{"formula": "Ni4AuAl3", "sg": "P4/mmm", "xc": "hybrid DFT (HSE06)", "density of states within about 0.2 eV of the Fermi energy [states/eV per atom]": 0.344}
{"formula": "HfTaTeSSe2", "sg": "C2/m", "case": "(010) in-plane biaxial strain of +0.8%", "xc": "r²SCAN+D3(BJ)", "maximum first-shell Te–neighbour separation r_max [Å]": 2.834, "(010) out-of-plane strain [%]": -0.178}
{"formula": "CrAu5", "sg": "C2/m", "case": "-2% uniaxial strain along [001]", "xc": "PBEsol+DMFT", "calculated electronic band gap [eV]": 0.0}
{"formula": "C4OS5", "sg": "Pc", "case": "2 GPa", "xc": "r²SCAN+D4", "cell volume per atom [Å3/atom]": 16, "expt.": "C4OS5 (Pc) at ambient pressure: volume = 18.66 Å³/atom (294 K, diffraction)"}
{"formula": "Cs2PdS2", "sg": "Immm", "xc": "LAK", "directionally averaged hole effective mass (harmonic mean) [m_e]": 1.297}
{"formula": "Ba2SnWS6", "sg": "Pmn21", "xc": "LAK", "directionally averaged hole effective mass (harmonic mean) [m_e]": 0.911}
{"formula": "Fe3Pt2PdNi2", "sg": "Pmmm", "xc": "optB88-vdW", "density of states within about 0.2 eV of the Fermi energy [states/eV per atom]": 0.683, "electron spin polarization in an energy window around E_F [%]": -42.89, "largest on-site spin moment [Bohr magnetons]": 2.888}
{"formula": "Nb3PbC", "sg": "Cmcm", "xc": "DFT (PBEsol)", "cell volume per atom [Å3/atom]": 17}
{"formula": "Sc2NiVO6", "sg": "R3", "xc": "DFT (r2SCAN)", "heat of formation [eV atom⁻¹]": -2.9}
{"formula": "MnCu4In3", "sg": "P3m1", "xc": "DFT (r2SCAN)", "cell volume per atom [Å3/atom]": 17}
{"formula": "Ta2Sn2S7Se", "sg": "P3m1", "case": "1 GPa", "xc": "r²SCAN+D3(BJ)", "density of states within about 0.4 eV of the Fermi energy [states/eV per atom]": 0.296}
{"formula": "Fe7Pt2Co5", "sg": "P4/mmm", "xc": "PET-OMat-S (machine-learned potential)", "polycrystalline shear modulus in the Voigt-Reuss-Hill approximation [GPa]": 74.96, "E_Hill [GPa]": 198.2, "c11 [GPa]": 253.3, "c12 [GPa]": 140.2, "c13 [GPa]": 159.7, "c33 [GPa]": 244.5}